Simulation summary

NbO₈Ti₂Y (I-4) / DFT (PBE) / volume: 11.2 Å³ per atom
orthorhombic perovskite BaO₃Ti / SevenNet-0 (machine-learned potential) / volume: 13.6 Å³ per atom [experimental value: volume 12.87 Å³/atom (diffraction)]
Cl₆Cs₂Mn (Fm-3m) / DFT (PBEsol) / volume: 28.7 Å³ per atom
GeNi₂ (P6₃/mmc), at 10 GPa / vdW-DF-cx / volume: 11.1 Å³ per atom
AlGaIn₂Sb₄ (R3m) / DFT (PBE) / volume: 33.3 Å³ per atom
HfMo₂Si₂Zr (Pmc2₁), -1.6% biaxial strain in the (001) plane / PET-OMat-S (machine-learned potential) / volume: 16.5 Å³ per atom
BaO₆SrZr₂ (R3m) / rigid-ion Morse (force field) (remark: doubtful) / volume: 14.6 Å³ per atom
ordered Sn₀.₅Si₀.₅O₂ (P2₁/c), -1.2% biaxial strain in the (001) plane / PET-OMAD-S (machine-learned potential) / volume: 9.7 Å³ per atom
ilmenite-type ZnTiO3 (R-3), -1.2% biaxial strain in the (11-20) plane / DFT (PBEsol) / volume: 10.1 Å³ per atom
Co₃Pt₂Si₁₀ (I4/mmm), -1.5% biaxial strain in the (100) plane / PET-OMat-S (machine-learned potential) / volume: 13.8 Å³ per atom
TaNb3CrN5 (R3m), at 4 GPa / MACE-MPA-0 (machine-learned potential) / volume: 10.3 Å³ per atom
BaFe2PAs (I4mm), +1.2% uniaxial strain along [110] / DFT (PBEsol) / volume: 18.1 Å³ per atom
ZrC (P63/mmc) / DFT (PBEsol) / volume: 15.1 Å³ per atom [experimental value: ZrC (Fm-3m): volume 12.98 Å³/atom (298 K, diffraction)]
Ge₄NiPd₂Pt (Pm), -1% uniaxial strain along [100] / PET-OMat-S (machine-learned potential) / volume: 16.0 Å³ per atom
D022 Al₃Ti / DFT (PBEsol) / volume: 15.6 Å³ per atom
Bi₃Li₂NaS₆ (C2/m), +1.5% biaxial strain in the (010) plane / MACE-MPA-0 (machine-learned potential) / volume: 23.2 Å³ per atom
O₂Si (I-4m2) / PET-OMat-S+D3(BJ) (machine-learned potential) / volume: 21.2 Å³ per atom [experimental value: O2Si (P3221): volume 12.54 Å³/atom (diffraction)]
Al₆CuPt₂ (P-3m1) / DFT (PBEsol) / volume: 16.6 Å³ per atom
ordered Cd₀.₅Zn₀.₅S (R3m), -0.5% biaxial strain in the (10-10) plane / DFT (PBEsol) / volume: 21.8 Å³ per atom
ordered GaSe₀.₅S₀.₅ (Cm) / PBE+D3(BJ) / volume: 23.2 Å³ per atom
Ba₂O₈YZn₄ (Cmmm) / MACE-MPA-0 (machine-learned potential) / volume: 14.5 Å³ per atom
BInN₂ (P-4m2) / revTPSS / volume: 10.1 Å³ per atom
ordered Mg₀.₂Zn₀.₈S (R3m), +1.5% biaxial strain in the (0001) plane / MACE-MPA-0 (machine-learned potential) / volume: 21.3 Å³ per atom
Cr₂HfO₉Sr₃ (C2/m) / PBE+U / volume: 12.4 Å³ per atom
HfSe₂Te₂Zr (P2/m), -1.2% uniaxial strain along [001] / r2SCAN+D3(BJ) / volume: 28.2 Å³ per atom
ordered Ta₀.₂₅Nb₀.₇₅O₂ (Cmmm), +0.5% uniaxial strain along [001] / DFT (r2SCAN) / volume: 11.8 Å³ per atom
theta-Ni₂Si (P6₃/mmc) / DFT-LDA / volume: 10.4 Å³ per atom [experimental value: volume 10.22 Å³/atom (diffraction)]
IrCo2Ag (P3m1) / PET-OMat-S (machine-learned potential) / volume: 13.7 Å³ per atom
Se₄SnZr (P-4m2) / DFT (PBEsol) / volume: 24.5 Å³ per atom
zinc-blende AlSb / DFT (PBE) / volume: 30.1 Å³ per atom [experimental value: volume 28.86 Å³/atom (diffraction)]
ReTaV (Imma), +1% uniaxial strain along [001] / PET-MAD-S 1.6 (machine-learned potential) / volume: 15.7 Å³ per atom
Sr3GaNbO7 (I4mm), +1% biaxial strain in the (001) plane / DFT (PBEsol) / volume: 13.5 Å³ per atom